| Compound | Space group | Method | Volume [Å³/atom] | experiment |
|---|---|---|---|---|
| triclinic Cu3Si3B2 | P1, No. 1 | r2SCAN meta-GGA | 12.8 | - |
| triclinic Al2Ge2O7 | P-1, No. 2 | r2SCAN meta-GGA | 9.1 | Al2Ge2O7 (C2/c): volume 11.39 Å³/atom (diffraction) |
| Cu2FeGaRh2O7 | R3m | r2SCAN+U | 11.3 | - |
| GeAs2Se5 | P2 | r2SCAN+rVV10 | 28.2 | - |
| rhombohedral Na5PI2 | R-3m, No. 166 | r2SCAN meta-GGA | 31.9 | - |
| monoclinic Sc3O5 | C2/c, No. 15 | r2SCAN meta-GGA | 11.3 | - |
| tetragonal SrY2ZnO5 | P4/ncc, No. 130 | r2SCAN+rVV10 | 12.9 | - |
| rhombohedral FeAsO3 | R-3, No. 148 | r2SCAN+U+rVV10 | 13.4 | - |